First-principles data

- cubic Pb2CoTeO6, +3% (001) biaxial strain, out-of-plane dimension fixed: PBE (remark: not the ground state) DOS near EF (about ±0.2 eV) 0.591 states/eV per atom, spin polarization ratio near the Fermi energy -98.83 %, largest atomic spin magnetic moment 2.552 μ_B, average in-plane stress (σxx + σyy)/2 (tensile > 0) 5.985 GPa; vs experiment: unstrained Pb2CoTeO6 (monoclinic ordered double perovskite, P21/c): ordered moment = 2.43 μB (for Co, 5 K, neutron powder diffraction)
- orthorhombic MgH2 (Pnma): PBEsol min. optical phonon freq. at Γ (imag. as negative) 132.4 cm^-1, average high-frequency dielectric constant 5.995, directionally averaged long-wavelength refractive index 2.448; vs experiment: MgH2 (P42/mnm): refractive index = 1.95 (at 589 nm, middle principal value)
- CoNiSi4 (R-3m), -1% biaxial strain in the (10-10) plane: PBEsol average volume per atom 12.5 Å³/atom
- t-HfO2, +3% (001) biaxial strain, out-of-plane dimension fixed: rSCAN strain energy per atom 37.06 meV atom⁻¹, average in-plane stress (σxx + σyy)/2 (tensile > 0) 17.54 GPa